Simulation summary

We ran r2SCAN+rVV10 on Cd2ZnS3 (Cc) and found that its theoretical least direct gap is 1.78 eV.
When orthorhombic AgAsS (Pnma, orthorhombic) is calculated with hybrid DFT (HSE06), the theoretical least direct gap is 0.76 eV.
We ran hybrid DFT (HSE06) on monoclinic bismuth indium sulfide (Bi$_{3}$InS$_{6}$) (P2$_{1}$/m, monoclinic) and found that its theoretical least direct gap is 2.06 eV and its theoretical band gap with spin-orbit coupling is 1.43 eV.
When monoclinic Al$_{2}$Ge$_{2}$O$_{7}$ (C2/c, monoclinic) is calculated with hybrid DFT (HSE06), the theoretical least direct gap is 5.69 eV.
We ran hybrid DFT (HSE06) on cubic cadmium zinc selenide (CdZn$_{3}$Se$_{4}$) (P$\bar{4}$3m, cubic) and found that its theoretical least direct gap is 2.11 eV. Measurements on CdZn3Se4 (alloy, F-43m) find a band gap of 2.46 eV (film, 15 K, photoluminescence).
We ran hybrid DFT (HSE06) on rhombohedral Pb$_{3}$Bi$_{2}$Po$_{2}$S$_{4}$ (R$\bar{3}$m, rhombohedral) and found that its theoretical least direct gap is 0.66 eV.
When orthorhombic Cu$_{2}$MgSiSe$_{2}$S$_{2}$ (Pmn2$_{1}$, orthorhombic) is calculated with hybrid DFT (HSE06), the theoretical least direct gap is 2.76 eV and the theoretical band gap with spin-orbit coupling is 2.75 eV.
We ran HSEsol on CdAsP (I212121) and found that its theoretical least direct gap is 1.75 eV, its density is 5.25 g/cm³ and its energy above competing phases is 30 meV/atom.
We ran r2SCANh on stephanite (Ag$_{5}$SbS$_{4}$) and found that its theoretical least direct gap is 1.60 eV, its theoretical band gap with spin-orbit coupling is 1.56 eV, its density is 6.15 g/cm³ and its energy above competing phases is 6 meV/atom. As measured, it has a band gap of 1.6 eV (stephanite) and a density of 6.2 g/cm³ (stephanite, specific gravity of mineral).
When tetragonal RbClF (P4/mmm, tetragonal) is calculated with hybrid DFT (HSE06), the theoretical least direct gap is 4.07 eV.
We ran HSEsol on tetragonal MgCdSi$_{2}$As$_{4}$ (I$\bar{4}$, tetragonal) and found that its theoretical least direct gap is 1.78 eV, its density is 4.43 g/cm³ and its energy above competing phases is -2 meV/atom.
We ran hybrid DFT (HSE06) on Ba3Sc2F12 (P4/mbm) and found that its theoretical least direct gap is 8.61 eV.